CuIrRb3CsC4 (space group P3m1, no. 156); PBEsol; average volume per atom: 26 Å³/atom
Si3GeC4 (space group Pm-3m, no. 221); r2SCAN+rVV10; average volume per atom: 9 Å³/atom
GaIn3Sb4 (space group Pm, no. 6); PET-OMat-S (machine-learned potential); average volume per atom: 35 Å³/atom
Nb3Ti2HfN6 (space group Pmm2, no. 25); PET-OMAD-S (machine-learned potential); average volume per atom: 10 Å³/atom
AlGaHfMoO8 (space group Cm); r2SCAN; average volume per atom: 12 Å³/atom
Co2CrSi (space group Fm-3m, no. 225); PBEsol; average volume per atom: 11 Å³/atom
α-cristobalite SiO2 (space group P43212); non-SCC DFTB (tight binding); average volume per atom: 14 Å³/atom; vs expt.: volume = 14.35 Å³/atom (diffraction)
NiW (space group P4/mmm, no. 123); r2SCAN; average volume per atom: 13 Å³/atom